r2SCAN run on tetragonal CaRh2Si2 (I4/mmm) finished: lattice parameter a = 4.073 Å, c-axis lattice parameter = 10.007 Å; vs observed: a = 4.069, c = 9.984 Å (293 K, powder XRD)
PBEsol run on rutile-phase TiO2 containing 2 Sc in place of Ti and 1 vacant O site per 8 formula units, coherent (110) epitaxy on MoO2, most stable of the configurations tested, Cm, axes in the ideal rutile setting with a ≤ b (remark: not checked against measurements; for one orientation of the dopants) finished: lattice parameter a = 5.022 Å, lattice parameter b = 5.032 Å, c-axis lattice constant = 2.775 Å, volume per formula unit = 34.77 Å³, maximum deviation of the cell angles from 90° = 7.5 degrees
r²SCAN+rVV10 run on Gd-substituted wurtzite GaN (50% cation-site substitution), fully relaxed, single Ga24Gd24N48 SQS (remark: not checked against measurements) finished: lattice parameter a = 3.581 Å, c-axis lattice parameter = 5.292 Å
r²SCAN+rVV10 run on layered hexagonal AlN alloyed with Sc (50% of the cation sublattice), flat layers imposed, wz (0001) in-plane lattice, ε_∥ = 0%, 1 SQS, Al24Sc24N48 (remark: not checked against measurements) finished: lattice parameter a = 3.385 Å, c-axis lattice parameter = 4.458 Å
PBEsol run on rock salt-type AlN:Mg,Ta (33.3% Mg, 16.7% Ta, relative to all cations), fully relaxed, single Al24Mg16Ta8N48 SQS (remark: not checked against measurements) finished: lattice parameter a = 4.218 Å
LDA run on rutile cell of 8 TiO2 formula units in which tin replaces 1 of the titanium atoms, commensurately strained (110) thin film on SnO2, film space group Cm, ideal rutile frame with b ≥ a (remark: not checked against measurements) finished: lattice parameter a = 4.567 Å, lattice parameter b = 4.567 Å, c-axis lattice constant = 3.192 Å, volume per formula unit = 33.21 Å³, maximum deviation of the cell angles from 90° = 4.0 degrees
r2SCAN run on Ni2Zn3Ge (Fd-3m) finished: lattice parameter a = 10.754 Å; vs observed: a = 10.881 Å (Ni2SiZn3 type, X-ray diffraction)
r2SCAN run on Hf3Ir5B2 (P4/mbm) finished: lattice parameter a = 9.235 Å, c-axis lattice parameter = 3.377 Å; vs observed: a = 9.264, c = 3.307 Å (single crystal, single-crystal X-ray diffraction)
LDA run on layered hexagonal Al0.75Sc0.25N alloyed with Ga (8.33% of the cation sublattice), flat layers imposed, wz (0001) in-plane lattice, ε_∥ = +3%, 1 SQS, Al32Sc12Ga4N48 (remark: not checked against measurements) finished: lattice parameter a = 3.300 Å, c-axis lattice parameter = 4.318 Å
LDA run on 8-formula-unit SrTiO3 perovskite supercell with 7 Hf substituted for Ti, one stress-free SQS supercell, P-1 symmetry, a_pc ≤ b_pc ≤ c_pc (remark: not checked against measurements) finished: lattice parameter a = 4.010 Å, lattice parameter b = 4.016 Å, c-axis lattice constant = 4.020 Å, volume per formula unit = 64.73 Å³, ⟨B–X–B⟩ angle (B = octahedral cation, X = bridging anion) = 157.0 degrees, maximum deviation of the cell angles from 90° = 0.3 degrees
PBEsol run on layered hexagonal (held flat) Al0.67Sc0.33N with Mg on 8.33% of the cation sites and O on 8.33% of the anion sites, stress-free, one quasi-random Al28Sc16Mg4N44O4 cell (remark: not checked against measurements) finished: lattice parameter a = 3.447 Å, c-axis lattice parameter = 4.296 Å
PBEsol run on Be-substituted wurtzite ZnO (8.33% cation-site substitution), (0001) film, biaxial strain ε = -2%, one quasi-random cation arrangement in a Zn44Be4O48 cell (remark: not checked against measurements) finished: lattice parameter a = 3.118 Å, c-axis lattice parameter = 5.237 Å
PBEsol run on beta′-CuZn finished: lattice parameter a = 2.909 Å; vs observed: a = 2.945 Å (CsCl type)
LDA run on polar orthorhombic (Pca21) Hf0.5Zr0.5O2 with Sc on 6.25% of the cation sites and compensating vacancies on 1.56% of the O sites, (111) film at 0% biaxial strain, one quasi-random Hf15Zr15Sc2O63 cell (remark: not checked against measurements) finished: lattice parameter a = 5.183 Å, lattice constant b = 4.993 Å, c-axis lattice parameter = 5.033 Å
r2SCAN run on polar orthorhombic (Pca21) HfO2 with Al on 12.5% of the cation sites and compensating vacancies on 3.12% of the O sites, (111) film at -2% biaxial strain, one quasi-random Hf28Al4O62 cell (remark: not checked against measurements; a more distorted form of the stress-free polar phase is lower) finished: lattice parameter a = 5.228 Å, lattice constant b = 4.947 Å, c-axis lattice parameter = 5.012 Å
r2SCAN run on layered hexagonal (held flat) GaN with Mg on 16.7% of the cation sites and Si on 16.7% of the cation sites, stress-free, one quasi-random Ga32Mg8Si8N48 cell (remark: not checked against measurements) finished: lattice parameter a = 3.309 Å, c-axis lattice parameter = 4.564 Å
r²SCAN+rVV10 run on Ca and Si co-doped wurtzite GaN (4.17% and 4.17% of cation sites, respectively), fully relaxed, single Ga44Ca2Si2N48 SQS (remark: not checked against measurements) finished: lattice parameter a = 3.189 Å, c-axis lattice parameter = 5.188 Å
PBEsol run on HfO2:(Sc,Nb) in the polar Pca2₁ phase, on 12.5% and 12.5% of cation sites respectively, fully relaxed, single Hf24Sc4Nb4O64 SQS (remark: not checked against measurements) finished: lattice parameter a = 5.213 Å, lattice constant b = 4.991 Å, c-axis lattice parameter = 5.024 Å
r²SCAN+rVV10 run on 180° ferroelectric domain wall lying in the (11-20) plane of wurtzite Al0.583Mg0.208Hf0.208N, (11-20) armchair IDB, one 240-site random-alloy cell finished: unit-cell edge a of a single domain = 3.275 Å, cell length c (monodomain) = 5.019 Å
r²SCAN+rVV10 run on anatase TiO2 with 1 Ge for Ti in 16 formula units, stress-free, space group P-4m2, the ideal anatase cell's axes a ≤ b (remark: not checked against measurements) finished: lattice parameter a = 3.766 Å, lattice parameter b = 3.766 Å, c-axis lattice constant = 9.533 Å, volume per formula unit = 33.80 Å³
LDA run on anatase-type TiO2 with Hf occupying 1 of the Ti sites in 8 formula units, epitaxial (101) film at 0% misfit strain, P-42m symmetry, axes referred to the undistorted anatase cell (remark: not checked against measurements) finished: lattice parameter a = 3.767 Å, lattice parameter b = 3.767 Å, c-axis lattice constant = 9.617 Å, volume per formula unit = 34.12 Å³
PBEsol run on Zn and Mo co-doped wurtzite AlN (37.5% and 12.5% of cation sites, respectively), fully relaxed, single Al24Zn18Mo6N48 SQS (remark: not checked against measurements; only r2SCAN+rVV10 found the lowest electronic state; an electronic state is unsure) finished: lattice parameter a = 3.203 Å, c-axis lattice parameter = 5.106 Å
r²SCAN+rVV10 run on zincblende ZnO with 4.17% Cd cation substitution, fully relaxed, single Zn46Cd2O48 SQS (remark: not checked against measurements) finished: lattice parameter a = 4.559 Å
PBEsol run on indium-doped AlN, rocksalt phase, doping level 8.33% of cation sites, fully relaxed, single Al44In4N48 SQS (remark: not checked against measurements) finished: lattice parameter a = 4.110 Å